First-principles data

At the r2SCAN meta-GGA level, TlGaTe2 [I4/mcm] shows a volume of 31.5 Å³ per atom. When it is measured, the volume is 30.48 Å³/atom (diffraction).
According to PET-MAD-S 1.6 (machine-learned potential), Mo2C [Pbcn] (-3% uniaxial strain along [100]) has an energy relative to the unstrained cell of 7.353 meV/atom and a uniaxial stress, positive in tension of -6.710 GPa.
At the r2SCAN meta-GGA level, Pb2CaMoO6 [Fm-3m] shows a density of 7.530 g/cm³, a mean distance to the nearest neighbour of 2.148 Å, a lattice constant a of 8.292 Å and a mean distance from the Pb site to its 12 nearest neighbours of 2.936 Å.
According to DFT (PBE), CrSn2 [Fddd] (remark: not the ground state) has a density of states within about 0.4 eV of the Fermi level of 0.882 states/eV per atom, a spin polarisation near the Fermi level of 23.76 % and a largest spin moment on one atom of 1.378 μB.
According to DFT-LDA, ordered In0.5Ga0.5Sb [Cm] (ordered Cm structure with 39% unlike-atom pairs) has a lattice constant a of 14.66 Å, a lattice constant b of 4.423 Å, a lattice constant c of 12.55 Å, a density of 5.794 g/cm³, a mean distance to the nearest neighbour of 2.681 Å and a β of the conventional cell of 115.2 °.
At the DFT (PBEsol) level, K3Na3Cu6As4 [Cm] ((001) in-plane biaxial strain of -2.25%) (remark: doubtful) shows a mean electron mass of 0.30 electron masses.
At the DFT (PBEsol) level, Cd5SSe4 [R3m] shows a volume of 27.5 Å³ per atom.
At the RPBE level, ordered CdSe0.25Te0.75 [P3m1] ((0001) in-plane biaxial strain of +1%) shows a calculated smallest direct gap of 0.482 eV.
According to MACE-MPA-0 (machine-learned potential), Ga4Sb3Bi [Pmm2] has a lowest optical phonon at the zone centre (negative if imaginary) of 43.69 cm⁻¹.
According to DFT (PBE), BaSrZr2O6 [Fm-3m] (remark: doubtful) has a hole mass (harmonic mean over directions) of 1.283 m_e.
At the AM05 level, InAl5Sb6 [P31m] (+1.2% biaxial strain in the (10-10) plane) shows a hole mass (harmonic mean over directions) of 0.161 m_e, an energy relative to the unstrained cell of 2.860 meV/atom and a mean in-plane stress, positive in tension of 1.233 GPa.
According to GW (G₀W₀@PBE), ordered In0.5Al0.5N [P3m1] ((0001) in-plane biaxial strain of +1%) has a calculated band gap of 1.73 eV. In experiments on In0.5Al0.5N (alloy, wurtzite, P63mc), the optical gap is 2.56 eV (film, sputtered on sapphire, degenerate n-type 10^20-10^21 cm-3, Burstein-Moss shifted).